According to r2SCAN, CsSrRu4As4 (Cmmm) has an elastic shear modulus of 31 GPa and a modulus of elasticity of 80 GPa.
According to r2SCAN, trigonal Mn3Al2Te6 (P-31c) has a compression modulus of 37 GPa.
According to r²SCAN+rVV10, orthorhombic CsRbSn2I6 (Pmn21) has a net magnetization of 0.00 μB per atom.
According to r²SCAN+rVV10, orthorhombic Cs2AgI3 (Pnma) has a mean atomic volume of 45.2 Å³ per atom. Experiment gives it a volume of 45.63 Å³/atom (diffraction).
At the OFR2 level, orthorhombic Pt4Ga2AlGe (Pmn21) shows a mean atomic volume of 16.0 Å³ per atom.
At the r²SCAN+rVV10 level, a neutral Te vacancy (VTe) in orthorhombic Ir2TeS3 (Pnma) (μ_Te at the Te-rich limit) shows an energy of formation of 2.58 eV.
At the r2SCAN level, trigonal Ni43Au14BeSi (P3) (remark: the magnetic order is undecided) shows a largest atomic magnetic moment of 0.81 μ_B, a spontaneous magnetization of 0.47 T, an absolute value of the spin polarization at EF of 64 % and an energy by which FM order is favored over the best competing order of 0.0 meV per magnetic atom.
According to r2SCAN, a (001)-oriented surface of monoclinic Y4Pt9Al24 (C2/m) has an E_vac − EF of 4.43 eV.